Calculated properties

Crystal  Space group  measured  Functional  Remark  net magnetic moment μ [μB/atom]
Cu$_{2}$MnAl Heusler alloy  Fm$\bar{3}$m, cubic  saturation moment per atom = 0.95 μB (moment per Mn)  HSE06+D3  -  1.01
nickel carbonate  R$\bar{3}$c, rhombohedral  -  rev-vdW-DF2  in its own antiferromagnetic order  0.00
C14 Laves phase TaFe$_{2}$  -  -  PBE0  -  1.64
NiTa2O6  P42/mnm  -  BLYP  in its own antiferromagnetic order  0.00